ThCr2Si2-type LaCo2P2, spins ferromagnetic | PBEsol | near-Fermi-level density of states (DOS, window half-width ≈ 0.4 eV): 0.783 states/eV per atom | spin polarisation near the Fermi level: 16.74 % | maximum atom-resolved spin moment: 0.394 μ_B [experimental value: LaCo2P2 (I4/mmm): ordered moment = 0.46 μB (single crystal, for Co, 2 K, spontaneous magnetisation per Co)]